Task: estimate the GGA-PBE result for Sc3InN4 [C2/m] (-0.75% uniaxial strain along [001]).
Answer: theoretical bandgap energy 0.8 eV

Q: What does HSE06@PBE give for CuPt-type In0.5Ga0.5P (+0.5% uniaxial strain along [0001])?
A: The theoretical bandgap energy is 1.4 eV.
As measured, unstrained In0.5Ga0.5P (CuPt-ordered, R3m) has a band gap of 1.85 eV (298 K, ordered alloy, smallest gap observed).

Task: estimate the GGA-PBEsol result for SrCaTa2O6 [P4/mmm].
Answer: theoretical bandgap energy 0.0 eV

Q: What does GGA-PBEsol give for hcp Ru [P63/mmc] (-1.5% biaxial strain in the (10-10) plane)?
A: The theoretical bandgap energy is 0.0 eV.
When unstrained Ru (P63/mmc) is measured, the band gap is 0 eV (a metal, no gap).

Q: What does AM05 give for ordered Hf0.25Ti0.75 [No. 123] (+6.75% shear strain between [110] and [001])?
A: The theoretical bandgap energy is 0.0 eV.

Task: estimate the WC result for ordered Hf0.25Zr0.5Ti0.25O2 [No. 115].
Answer: theoretical bandgap energy 2.3 eV

Q: What does r²SCAN+D3(BJ) give for GeSSe [No. 156]?
A: The theoretical bandgap energy is 0.4 eV.

Q: What does HSE give for Na2Te [No. 194]?
A: The theoretical bandgap energy is 1.7 eV.

Task: estimate the GGA-PBEsol result for Ag3Al3AuSb [No. 25].
Answer: theoretical bandgap energy 0.0 eV

Q: What does WC give for Ga2N5Sc2Y [No. 160]?
A: The theoretical bandgap energy is 0.8 eV.

Q: What does GGA-PBEsol give for Li2O6TiW [No. 146]?
A: The theoretical bandgap energy is 2.9 eV.

Task: estimate the GGA-PBE result for Ta3Nb3Sn2 [R32].
Answer: theoretical bandgap energy 0.0 eV

Task: estimate the GGA-PBE result for ordered K3Ta0.5Nb0.5O8 [No. 5].
Answer: theoretical bandgap energy 2.9 eV

Task: estimate the WC result for ordered In0.5Al0.5P0.5Sb0.5 [No. 25] (at 2 GPa).
Answer: theoretical bandgap energy 0.0 eV

Q: What does WC give for O3PbZr [No. 38]?
A: The theoretical bandgap energy is 2.6 eV.

Q: What does HSE06@PBE give for InGaSe2 [P-6m2] (+1.6% biaxial strain in the (0001) plane, other dimensions held)?
A: The theoretical bandgap energy is 1.0 eV.

Task: estimate the WC result for Ag2CoCu [No. 187] (+1% biaxial strain in the (0001) plane).
Answer: theoretical bandgap energy 0.0 eV

Q: What does GGA-PBEsol give for ordered NaBr0.75Cl0.25 [No. 221]?
A: The theoretical bandgap energy is 4.3 eV.

Q: What does HSE06+D3(BJ)-ATM give for ordered Hf0.5Zr0.25Ti0.25O2 [No. 21]?
A: The theoretical bandgap energy is 4.6 eV.

Task: estimate the vdW-DF result for BN [P-6m2] (+4.5% biaxial strain in the (0001) plane).
Answer: theoretical bandgap energy 4.1 eV
In the lab, unstrained BN (P-6m2) shows an optical gap of 6.04 eV (deep-UV cryogenic micro-photoluminescence of the exciton).

Q: What does GGA-PBE give for BLaNNi [No. 129] (+2.4% biaxial strain in the (110) plane, other dimensions held)?
A: The theoretical bandgap energy is 0.0 eV.
In experiments on unstrained BLaNNi (P4/nmm), the band gap is 0 eV (a metal, no gap).

Task: estimate the PBE+D3(BJ) result for ordered NbS1.5Se0.5 [No. 160].
Answer: theoretical bandgap energy 0.0 eV

Task: estimate the GGA-PBE result for In2N5Sc2Y [No. 160] (+3% biaxial strain in the (0001) plane).
Answer: theoretical bandgap energy 1.3 eV

Q: What does WC give for ZnSnPbCl6 [P312] (on the lattice of CdSnPbCl6)?
A: The theoretical bandgap energy is 1.6 eV.

Q: What does GGA-PBEsol give for AsCl2Mg4N [No. 119]?
A: The theoretical bandgap energy is 1.2 eV.

Q: What does GGA-PBEsol give for Cu8O3S [P-42m] (-1% uniaxial strain along [110])?
A: The theoretical bandgap energy is 0.7 eV.

Q: What does DFT-LDA give for Mg2VO4 [Fd-3m]?
A: The theoretical bandgap energy is 0.0 eV.

Q: What does r²SCAN give for a two-dimensional crystal of SSeTi (on the lattice of SnSSe)?
A: The theoretical bandgap energy is 0.6 eV.

Q: What does GGA-PBE give for AgAl2CuO4 [No. 187] (at 9 GPa)?
A: The theoretical bandgap energy is 1.2 eV.

Task: estimate the revPBE result for GeNi3PdSi [No. 51] (at 6 GPa).
Answer: theoretical bandgap energy 0.0 eV

Task: estimate the PBE0 result for Cu2InO4Sc [No. 164].
Answer: theoretical bandgap energy 2.9 eV

Q: What does GLLB-SC give for ordered CuGa0.5Al0.5Se2 [No. 82]?
A: The theoretical bandgap energy is 1.7 eV.
As measured, CuGa0.5Al0.5Se2 (alloy) has a band gap of 2.21 eV (single crystal, 10 K, from A exciton series, wavelength-modulated reflectivity).